DFT results

## beta-trisilicon tetranitride
PET-MAD-S 1.6 (machine-learned potential) results
volume: 10.4 A^3/atom
expt.: volume 10.40 Å³/atom (295 K, diffraction)

## LiVF4 [I41md], +3.6% biaxial strain in the (100) plane, other dimensions held
DFT-PBEsol results
remark: doubtful
DOS within ~0.4 eV of EF: 0.506 states/eV per atom
spin polarisation near the Fermi level: 100 %

## Si3GeSn2 [Imm2], +2% uniaxial strain along [010], other dimensions held
DFT-PBEsol results
mean NN distance: 2.512 Å
minimum distance from Si to its nearest neighbors: 2.423 Å
first-shell Si bond distance (max.): 2.601 Å

## Sn4In3Ag5 [No. 25]
DFT-PBE results
calculated band gap Eg: 0.00 eV

## h-boron nitride, pressure: 3 GPa
GFN1-xTB (tight binding) results
remark: doubtful
reciprocal of the direction-averaged inverse hole effective mass: 1.282 m₀

## zirconium disulphide [No. 14]
GFN1-xTB (tight binding) results
energy relative to the P42/nmc phase: -50.35 meV atom⁻¹

## RuCo2Si6 [No. 71]
MACE-MPA-0 (machine-learned potential) results
remark: doubtful: it relaxed to a cell whose proportions differ from the given one's by over 8%
K0: 156 GPa

## Mo2WNi [No. 35], +0.8% [100] uniaxial strain
DFT-PBEsol results
DOS within ~0.2 eV of EF: 0.788 states/eV per atom
mean Fermi speed: 4.627 10⁵ m/s
strain-induced change in total energy: 0.498 meV atom⁻¹
uniaxial stress (+ tensile, − compressive): 1.528 GPa

## TaW2 [Fmmm]
LAK results
calculated band gap Eg: 0.00 eV

## AlAgCoTi [No. 99], (001) biaxial strain, ε = -1.2%
WC results
DOS within ~0.2 eV of EF: 0.889 states/eV per atom
strain-induced change in total energy: 1.458 meV atom⁻¹
average in-plane stress (tensile positive): -1.319 GPa

## Zn3Mg4O7 [No. 166], (0001) in-plane biaxial strain of +2.4%, no out-of-plane cell relaxation
DFT-r2SCAN results
mean NN distance: 2.146 Å
minimum distance from Mg to its nearest neighbors: 2.132 Å
first-shell Mg bond distance (max.): 2.148 Å

## Ni3Pd2Fe4Mn [No. 99]
DFT-PBE results
volume: 12.6 A^3/atom

## wurtzite aluminium nitride [No. 186], +1.6% [0001] uniaxial strain
revPBE results
calculated Eg^dir: 4.020 eV
expt.: unstrained AlN (P63mc): band gap 6.1 eV

## ordered Mg0.625Cd0.375S [No. 111]
DFT-PBE results
remark: doubtful: it includes the strain energy of another functional's geometry
configurational energy (P-4 ordering taken as zero): 1.038 meV atom⁻¹

## ordered In0.5Al0.5P0.5Sb0.5 [No. 160], fixed InGaPSb cell
DFT-PBE results
C44: 24.99 GPa
Poisson's ratio from the Hill-averaged bulk and shear moduli: 0.268
polycrystalline longitudinal sound velocity: 4.609 km s⁻¹
polycrystalline transverse sound velocity: 2.595 km s⁻¹
θD from elastic constants: 282.6 K

## Ti2MoCu3 [P3m1], at 15 GPa
DFT-PBEsol results
DOS within ~0.2 eV of EF: 0.892 states/eV per atom